Calculated properties

At the MACE-MPA-0 (machine-learned potential) level, PbTi2HfO6 (space group P4/mmm) shows an enthalpy of formation of -2.52 eV atom⁻¹.
At the PBE+D3(BJ) level, ordered GaTe₀.₂₅Se₀.₂₅S₀.₅ (space group P3m1, #156) shows an enthalpy of formation of -0.54 eV atom⁻¹.
At the DFT (PBEsol) level, Sr2NbPbO6 (space group P4/mmm) shows an enthalpy of formation of -2.39 eV atom⁻¹.
According to DFT (PBEsol), Cu₃Al₄ (space group C2/m, #12) has an enthalpy of formation of -0.10 eV atom⁻¹.
According to PET-OMat-S (machine-learned potential), TiFe (space group Pm-3m, #221) has an enthalpy of formation of -0.42 eV atom⁻¹. Experiment gives it a formation enthalpy of -45 kJ/mol (at 298 K, by solution calorimetry).
At the DFT (r2SCAN) level, ordered Sr₀.₅Ca₀.₅ZrO₃ (space group P4/mmm, #123) (remark: doubtful: it includes the strain energy of another functional's geometry) shows an enthalpy of formation of -3.52 eV atom⁻¹.
According to DFT (PBEsol), PbSi5Ge6 (space group P3m1) has an enthalpy of formation of 0.11 eV atom⁻¹.
At the MACE-MPA-0 (machine-learned potential) level, BaClI (space group F-43m, #216) shows an enthalpy of formation of -2.25 eV atom⁻¹.
According to DFT (r2SCAN), B₄N₃P (space group Cm, #8) has an enthalpy of formation of -0.68 eV atom⁻¹.
According to rVV10, CrGa₄ (space group Im-3m, #229) (remark: doubtful: it includes the strain energy of another functional's geometry) has an enthalpy of formation of -0.13 eV atom⁻¹.
According to SevenNet-l3i5 (machine-learned potential), In2HfSiO7 (space group Cm) has an enthalpy of formation of -2.38 eV atom⁻¹.
At the PBE+rVV10L level, L12 Fe₃Ge (remark: doubtful: it includes the strain energy of another functional's geometry) shows an enthalpy of formation of -0.11 eV atom⁻¹.